Calculated properties

When AlGa<sub>3</sub>O<sub>6</sub> in Cm, no. 8 (+3% uniaxial deformation along [001], cell otherwise fixed) is calculated with GGA-PBE, the hole effective mass (harmonic mean over directions) is 3.854 mₑ.
We ran GGA-PBE on Al<sub>7</sub>Pt<sub>3</sub> in Im-3m, no. 229 (remark: doubtful) and found that its DOS within ~0.4 eV of E<sub>F</sub> is 0.255 states/eV per atom.
When Ta2VN3 in P-6 is calculated with MACE-MPA-0 (machine-learned potential), the ΔE<sub>f</sub> is -0.92 eV per atom.
When Ti<sub>2</sub>CN in R-3m, no. 166 (under biaxial strain of +1% in the (0001) plane) is calculated with RPBE, the DOS within ~0.2 eV of E<sub>F</sub> is 0.327 states/eV per atom and the Fermi-surface average of v<sub>F</sub> is 5.989 10⁵ m/s.
When YNbO4 in I41md is calculated with PET-OMat-S (machine-learned potential), the minimum optical phonon frequency ω<sub>min</sub> at the Γ point (imaginary modes negative) is -89.27 cm-1.
When Al<sub>2</sub>ScBiO<sub>6</sub> in R3, no. 146 is calculated with GGA-PBEsol, the theoretical density is 6.422 g/cm3, the average nearest-neighbor distance is 1.959 angstrom, the lattice parameter along the a axis is 5.231 angstrom, the cell length c is 13.22 angstrom and the avg. NN distance at the Sc site (6 neighbors) is 2.152 angstrom.
When Al<sub>3</sub>Sc<sub>3</sub>YN<sub>7</sub> in R3m, no. 160 is calculated with BLYP, the calculated bandgap energy is 0.23 eV.
In experiments on Pr2CuO4 (I4/mmm), the ordered moment is 0.4 μB (for Cu, neutron diffraction). We ran GGA-PBE on T′-Pr$_2$CuO$_4$ and found that its DOS within ~0.2 eV of E<sub>F</sub> is 1.745 states/eV per atom, its spin polarization near E<sub>F</sub> is 95.59 % and its largest atomic spin magnetic moment is 1.714 μ_B.
When SnHf<sub>3</sub>C<sub>2</sub> in P-3m1, no. 164 is calculated with GGA-PBEsol, the mean atomic volume is 17.9 Å^3/atom.
When SnKAs in P6<sub>3</sub>/mmc, no. 194 is calculated with GGA-PBEsol (remark: doubtful), the DOS within ~0.2 eV of E<sub>F</sub> is 0.518 states/eV per atom.
We ran HSE06 on Sn<sub>3</sub>CdPb<sub>2</sub>Te<sub>6</sub> in P4/mmm, no. 123 (+1% uniaxial deformation along [110], cell otherwise fixed) and found that its calculated bandgap energy is 0.00 eV.
When MoWTe<sub>4</sub> in P-6m2, no. 187 (+4.5% equibiaxial strain in (0001), other strain components zero) is calculated with rev-vdW-DF2 (remark: doubtful), the hole effective mass (harmonic mean over directions) is 1.095 mₑ and the energy difference ΔE with respect to the unstrained lattice is 45.85 meV/atom.
We ran rigid-ion Morse (force field) on Zn<sub>3</sub>Mg<sub>2</sub>O<sub>5</sub> in Imm2, no. 44 and found that its bulk modulus K is 139 GPa.
When NbTi<sub>2</sub>CN<sub>2</sub> in Amm2, no. 38 (+1% equibiaxial strain in (100), other strain components zero) is calculated with r²SCAN+rVV10, the DOS within ~0.4 eV of E<sub>F</sub> is 0.378 states/eV per atom.
When ZnLa4HgSe8 in I-4 (+2% biaxial strain in the (001) plane) is calculated with GGA-PBE, the hole effective mass (harmonic mean over directions) is 0.793 mₑ, the energy difference ΔE with respect to the unstrained lattice is 4.755 meV/atom and the average in-plane stress (tensile positive) is 1.222 GPa.
We ran GGA-PBEsol on CuPt in R-3m, no. 166 (in the PtAg lattice) and found that its average nearest-neighbor distance is 2.779 angstrom and its avg. NN distance at the Cu site (12 neighbors) is 2.806 angstrom.
When Zn<sub>2</sub>Mg<sub>3</sub>O<sub>5</sub> in R-3m, no. 166 (-1.5% axial strain in the [0001] direction) is calculated with GGA-PBE, the average transverse strain is 0.332 %.
We ran r²SCAN+rVV10 on Ba4MgZr5O15 in Cmmm and found that its mean atomic volume is 14.5 Å^3/atom.
When ZnMg<sub>4</sub>O<sub>5</sub> in R-3m, no. 166 is calculated with GGA-PBE, the minimum optical phonon frequency ω<sub>min</sub> at the Γ point (imaginary modes negative) is 102.6 cm-1.
When ScSbSeTe<sub>2</sub> in Imm2, no. 44 is calculated with GGA-PBEsol, the mean atomic volume is 27.3 Å^3/atom.
When AlInSc<sub>2</sub>O<sub>6</sub> in R3, no. 146 is calculated with GGA-PBEsol, the mean atomic volume is 11.1 Å^3/atom.
We ran SevenNet-0 (machine-learned potential) on Sn<sub>3</sub>S<sub>4</sub>Se<sub>2</sub> in Cm, no. 8 (remark: doubtful: it includes the strain energy of another functional's geometry) and found that its ΔE<sub>f</sub> is -0.35 eV per atom.
As measured, unstrained ZnS (F-43m) has a volume of 19.09 Å³/atom (diffraction). When cubic ZnS (under biaxial strain of -1% in the (001) plane) is calculated with PET-OMAD-S (machine-learned potential), the mean atomic volume is 19.1 Å^3/atom.
We ran GGA-PBE on Hg5STe4 in Cm (on the lattice of Cd5STe4) (remark: doubtful) and found that its DOS within ~0.2 eV of E<sub>F</sub> is 0.055 states/eV per atom.
We ran GGA-PBEsol on MoW<sub>3</sub> in P2/m, no. 10 and found that its mean atomic volume is 15.6 Å^3/atom.
We ran LDA on an atomically thin sheet of InS (+1% in-plane biaxial strain) and found that its hole effective mass (harmonic mean over directions) is 0.506 mₑ, its energy difference ΔE with respect to the unstrained lattice is 1.157 meV/atom and its mean normal membrane stress (tension positive) is 0.392 N/m.
We ran GFN1-xTB (tight binding) on C in Fmmm, no. 69 (+2% axial strain in the [100] direction) and found that its minimum optical phonon frequency ω<sub>min</sub> at the Γ point (imaginary modes negative) is 771.3 cm-1.
When InSc<sub>7</sub>N<sub>8</sub> in C2/m, no. 12 (+1% equibiaxial strain in (010), other strain components zero) is calculated with GGA-PBE, the hole effective mass (harmonic mean over directions) is 0.390 mₑ, the energy difference ΔE with respect to the unstrained lattice is 3.443 meV/atom and the average in-plane stress (tensile positive) is 4.620 GPa.
We ran rev-vdW-DF2 on W<sub>4</sub>SSe<sub>7</sub> in P3m1, no. 156 (under biaxial strain of +1.6% in the (0001) plane) and found that its electron effective mass is 0.47 mₑ.
We ran MACE-MPA-0+D3(BJ) (machine-learned potential) on BiLiI<sub>4</sub> in C2/m, no. 12 and found that its minimum optical phonon frequency ω<sub>min</sub> at the Γ point (imaginary modes negative) is 36.65 cm-1.
We ran GGA-PBE on TaNb<sub>2</sub>VO<sub>8</sub> in P2/m, no. 10 (-2% axial strain in the [100] direction) (remark: doubtful) and found that its net magnetization is 0.00 Bohr magnetons per atom.
When Co<sub>2</sub>PCl in R3m, no. 160 (P = 1 GPa) is calculated with LDA (remark: doubtful: it relaxed to a cell whose proportions differ from the given one's by over 8%), the DOS within ~0.2 eV of E<sub>F</sub> is 0.579 states/eV per atom, the Fermi-surface average of v<sub>F</sub> is 2.688 10⁵ m/s, the spin polarization near E<sub>F</sub> is -43.75 % and the largest atomic spin magnetic moment is 1.171 μ_B.